Calculated properties

* SbAsS2F2 [Pmc21]: r2SCAN+D4 volume 20.4 Å³ per atom
* Ba2ZnB6O12 [P-1, no. 2]: r2SCAN density 3.82 g/cm³, energy above competing phases 9 meV/atom, cohesive energy 6.37 eV/atom
* AgFeS2 [P-4m2, no. 115]: r2SCAN largest atomic moment 3.42 μB, magnetisation 0.00 T, lead of parallel spins over the best other order -429 meV per magnetic atom
* LaV2OF5 [P4/mmm, no. 123]: r2SCAN+U largest altermagnetic splitting 0.80 eV, mean altermagnetic splitting 0.299 eV, lead of the best altermagnetic order over the best other 0.0 meV per magnetic atom
* α-YSF [P4/nmm, no. 129]: PBE volume 16.4 Å³ per atom [lab value: YSF (P63/mmc): volume = 19.88 Å³/atom (diffraction)]
* AlSnO2N [Cc]: PBE calculated band gap 1.66 eV
* AgMnF3 [C2/m, no. 12]: r2SCAN+U volume 14.0 Å³ per atom
* MnSnO4 [P2/c, no. 13]: PBE+U density 6.02 g/cm³